DFT results

When Rb2ZrF6 (P-3m1) is measured, the volume is 17.60 Å³/atom (diffraction). At the r2SCAN level, Rb2ZrF6 in Cmcm shows a cell volume per atom of 15.8 Å³/atom.

At the DD-r2SCANH level, kyanite (Al2SiO5) in P-1 shows an energy by which the lowest direct gap exceeds the band gap with the DD-r2SCANH functional of 0.12 eV.

At the RPBE level, LaYPd2(001) surface in Amm2 shows a nitrogen adsorption energy calculated with the RPBE functional of -0.94 eV.

According to DD-r2SCANH, V2Si2O9 in P3m1 has a theoretical band gap of 7.30 eV.

According to VASP (PBE+U), C-doped Al10Ga26N36 has a trap level above the valence band edge of 1.075 eV, a barrier to non-radiative hole capture of 0.267 eV, a log10 hole capture coefficient of -7.46 cm³/s and a peak temperature in deep level transient spectroscopy of 498 K.

According to our DFT code (PBEsol), Si: the Si(001) surface with 3 O and 2 Si added, structure 54fbbe has an energy referenced to the starting point of -2.26 eV.

According to r2SCAN+rVV10, Sr3Ir4Sn4 in I-43m has a cell volume per atom of 24.0 Å³/atom.

According to r2SCAN+rVV10, InSnF7 in P-1 has a ΔE_f of -2.74 eV/atom.

At the LDA level, CaMg2Al20 in P4/nmm (compare: mixture) shows a V_0 (LDA) of 16.98 Å³/atom and a LDA-calculated formation enthalpy ΔH_f at 0 K of -0.031 eV/atom.

At the VASP (PBEsol with hybrid band edges) level, a crystal of ZnSe grown at anion share 0.9 and a temperature of 800 °C, with lithium doping of 10^16.12 per cm³ shows a log10 of the p-type carrier density in 1/cm³ of 15.99, a log10 of the compensating charge density in cm⁻³ of 15.21 and a μ − μ_sat of -0.876 eV.

At the PBEsol level, CaHPO4 in P21 shows a magnetic moment per atom of 0.00 μB per atom.

At the VASP (r2SCAN) level, InP doped with zinc to a concentration of 1×10¹⁵ cm⁻³ at a strain of +0.6% (remark: the next with an even envelope) shows an energy separation to the next level of 27.8 meV.

At the VASP (LDA) level, the junction formed from 10 nm of Si containing 4×10²⁰ P atoms/cm³ over 1×10¹⁸ B atoms/cm³ by a drive-in of 50 s at 1000 °C with the interstitial density multiplied by 0.4 shows a sheet rho of 300 Ω/sq and an activated dopant concentration at the surface of 17.3 10¹⁹ cm⁻³.

According to r2SCAN+rVV10, LiTl3Cl6 in R-3 has a magnetic moment per atom of 0.00 μB per atom.

At the r2SCAN level, ScGa2AlO6 in Pna21 shows a hydrogenic donor ionization energy E_D of 36.80 meV, an effective Bohr radius of a hydrogenic donor of 13.4 Å and a static relative permittivity ε_r screening a point charge of 14.5.

At the r2SCAN level, YTiO2N in Cc shows a shear modulus of elasticity of 86 GPa and an E-modulus of 217 GPa.

When FeAsO4 (P21/c) is measured, the volume is 12.36 Å³/atom (diffraction). According to r2SCAN+U, FeAsO4 in P-1 has a cell volume per atom of 13.4 Å³/atom.

As measured, LaNbO4 (C2/c) has a volume of 13.85 Å³/atom (diffraction). According to r2SCAN, LaNbO4 in I41/a has a cell volume per atom of 14.2 Å³/atom.

At the VASP (PBEsol with hybrid band edges) level, a crystal of SnS grown at anion share 1 and a temperature of 700 °C, with sodium doping of 10^18.8 per cm³ shows a log10 of the p-type carrier density in 1/cm³ of 19.88, an acceptor level above the valence band maximum of 0.00140 eV, a log10 of the compensating charge density in cm⁻³ of 14.68 and a μ − μ_sat of -0.539 eV.

According to r2SCAN, against HSE06's band edges, nitrogen at the oxygen position in SrCu2O2 in I41/amd has a height of the impurity acceptor level above the valence-band edge of 1.41 eV and a min(E_T − E_V, E_C − E_T) for the deepest defect level of 1.41 eV.

At the r2SCAN level, U2NiC2 in I4/mmm shows a largest local moment of 1.09 Bohr magnetons, a saturation magnetisation μ_0M_s of 0.00 T, a magnitude of the spin polarization at the Fermi level of 0.0 % and a min(E_non-FM) − E_FM of -21 meV per magnetic atom.

At the r2SCAN level, RhZn in Pm-3m shows a cell volume per atom of 13.3 Å³/atom.

At the r2SCAN level, interstitial He in Zr3AlC2 MAX phase in P63/mmc shows an interstitial helium binding energy of -1.04 eV, a change in cell volume induced by one extra helium atom of 3.2 Å³ and a change in total magnetization of the cell upon insertion of one He atom of 0.00 Bohr magnetons.

According to RPBE, the (10-10) surface of PdPtSb2 in P-3m1 has a carbon adsorption energy calculated with the RPBE functional of 4.00 eV, an energy of adsorption of CH3 (GGA-RPBE) of 0.84 eV and a DFT-RPBE adsorption energy of atomic carbon minus that of CH3 of 3.16 eV.

According to r2SCAN, Ir3ZnB2 in P42/mmc has a cell volume per atom of 11.8 Å³/atom.

According to PBE, the Σ5(310) symmetric tilt grain boundary of Ir doped with Y has a specific grain-boundary energy of -0.505 J/m2, a mean solute segregation energy of -3.12 eV per solute, a segregation energy E_seg of the most weakly bound solute atom of -3.12 eV and an excess free volume per unit boundary area of 1.19 Å.

At the DFT code (PBE) level, the Hf/AlN/GaN heterostructure under +0% strain with an 11-monolayer barrier and In in monolayer 3 of the channel (remark: planes in order from the GaN) shows a sheet carrier density n_s of 36.8 10¹²/cm², a minimum rumpling of a nitride plane of 0.57 Å, an electron gas depth of 5.71 Å and a subband level spacing ΔE_sub of 0.990 eV.

According to RPBE, L21 Cu2ZrAl (compare: elements) has a V_0 (RPBE) of 15.64 Å³/atom and a formation energy computed using the RPBE functional of -0.357 eV/atom.

In experiments on AlAsO4 (P3121), the volume is 13.63 Å³/atom (293 K, diffraction). At the r2SCAN level, alarsite (AlAsO4) shows a cell volume per atom of 13.7 Å³/atom.

According to rev-vdW-DF2, Rb2O in P-3m1 has a magnetic moment per atom of 0.00 μB per atom.

According to our DFT code (PBEsol), TiN: the TiN(001) surface with 1 N, 1 O and 2 H added, structure c8e6b6 has an energy referenced to the starting point of -0.45 eV.

According to r2SCAN+rVV10, Li2PtGa in F-43m has a magnetic moment per atom of 0.00 μB per atom.